First-principles data

formula	symmetry	case	functional	result	expt.
CrF2 (chromium(II) fluoride)	I4_1/a, tetragonal	-	r2SCAN+U+rVV10	formation energy -2.6 eV per atom	CrF2 (P21/c): formation enthalpy = -778 kJ/mol (298 K)
Rb2NiPdF6	P4/mmm	element: Pd	r2SCAN+U+V	mean U by linear response in r2SCAN 5.20 eV; mean V to the ligands by linear response in r2SCAN 1.57 eV	-
Tc3Nb3Rb2Te6	Pm, monoclinic	-	HSE	theoretical band gap 0.3 eV	-
marcasite lithium superoxide	Pnnm, orthorhombic	-	r2SCAN+rVV10	volume 9 Å³ per atom	volume = 9.61 Å³/atom (diffraction)
VOF2 (vanadium oxydifluoride)	Cc, monoclinic	-	r2SCAN+U+rVV10	density 3.66 g/cm³; energy above competing phases 18 meV/atom	VOF2 (phase not stated): density = 3.396 g/cm³ (293 K, pycnometry)
D019 SnTi3	P6_3/mmc, hexagonal	-	r²SCAN	magnetic moment 0.0 μB per atom	-
FeWP2	P2_1/m, monoclinic	-	r²SCAN	largest atomic moment 2.17 μB; magnetisation 0.00 T; size of the spin polarisation at Fermi level 0.0 %; lead of parallel spins over the best other order -99 meV per magnetic atom	-
Bi4Ni3Lu3	I-43d, cubic	-	r²SCAN	density 11.65 g/cm³; energy above competing phases 107 meV/atom; cohesive energy 4.12 eV/atom; states at Fermi level 0.47 per eV per atom	-
VOsSi	Pnma	-	r²SCAN	density 10.75 g/cm³; cohesive energy 6.29 eV/atom; states at Fermi level 0.317 per eV per atom	-
Co3Li4O7	P1, triclinic	-	r2SCAN+U	magnetic moment 0.0 μB per atom	-
Ni7Ca3Si2	R-3m, rhombohedral	-	r²SCAN	theoretical band gap 0.0 eV	-
CeNi2GeP	I4mm	-	GGA-PBEsol	energy to lift an f electron into the empty bands, in the Hubbard-I limit 1.4 eV	-
BiAuCa2	P2_1/m, monoclinic	-	r2SCAN+rVV10	magnetic moment 0.0 μB per atom	-
ClO2F (chloryl fluoride)	P2_12_12_1, orthorhombic	-	diffusion Monte Carlo on cohesion (with LDA's fixed nodes, against r2SCAN+rVV10)	correction by diffusion Monte Carlo to the cohesive energy -0.30 eV per atom	-
GaSiBr3	P21/m	-	HSE	theoretical band gap 1.6 eV	-
TlRu2Pa	Fm-3m, cubic	-	r²SCAN	magnetic moment 0.0 μB per atom	-
MnSb (manganese antimonide)	P6_3/mmc, hexagonal	-	the learned potential PET-OMATPES, at its own relaxed structure and not DFT's	volume, as a learned potential alone relaxes it 23.85 Å³ per atom; formation energy, as a learned potential alone relaxes it -0.079 eV per atom; energy above rivals, as a learned potential alone relaxes it 246 meV per atom	-
InFe2Hf2	P4/mbm, tetragonal	-	r²SCAN	density 11.05 g/cm³; energy above competing phases 118 meV/atom; cohesive energy 5.03 eV/atom; states at Fermi level 0.61 per eV per atom	-
SnGaFe6	Fm-3m, cubic	-	r²SCAN	density 8.34 g/cm³; energy above competing phases 76 meV/atom; cohesive energy 4.25 eV/atom; states at Fermi level 0.43 per eV per atom	-
Ce2Ti2Ge2N	I4/mmm	-	GGA-PBE	largest atomic moment 0.71 μB; magnetisation 0.00 T; size of the spin polarisation at Fermi level 0.0 %; lead of parallel spins over the best other order -1 meV per magnetic atom	-
ZnLiBO3	Cc, monoclinic	-	r²SCAN	volume 10 Å³ per atom	-
KFe2O4	I-4	-	r2SCAN+U	magnetic moment 0.1 μB per atom	-
InCsO2	R-3m, rhombohedral	-	r2SCAN+rVV10	bulk modulus 100 GPa	-
SnZrCl6	R-3, rhombohedral	-	G0W0 with the Bethe-Salpeter equation (from r2SCAN)	energy of the lowest direct exciton by G0W0 and the Bethe-Salpeter equation 3.71 eV; theoretical binding energy of the exciton that the optical gap counts 0.50 eV	-
LiNiPO4 (lithium nickel phosphate)	Pc, monoclinic	-	r2SCAN+U	formation energy -2.2 eV per atom	-
PdMg2Gd	Cmcm, orthorhombic	-	GGA-PBE	largest atomic moment 6.99 μB; magnetisation 0.00 T; size of the spin polarisation at Fermi level 0.0 %; lead of parallel spins over the best other order -6 meV per magnetic atom	-
Cs2AuCrCl6	Fm-3m	-	r2SCAN+U+rVV10	volume 26 Å³ per atom	-
Li2V5O12	P1	-	r2SCAN+U	volume 14 Å³ per atom	-
Hg2Eu3	P4/mbm, tetragonal	-	r²SCAN	magnetic moment 4.6 μB per atom	-
RuSi4P4	Cc, monoclinic	-	HSE	theoretical least direct gap 1.92 eV	-
LiAlSe2 (lithium aluminum selenide)	I-42d, tetragonal	-	DD-r2SCANH with spin-orbit coupling	excess of the least direct gap over the band gap by DD-r2SCANH 0.00 eV	-
FeSc2Si2	Immm, orthorhombic	-	r²SCAN	largest atomic moment 1.94 μB; magnetisation 0.00 T; size of the spin polarisation at Fermi level 0.0 %; lead of parallel spins over the best other order -73.2 meV per magnetic atom	-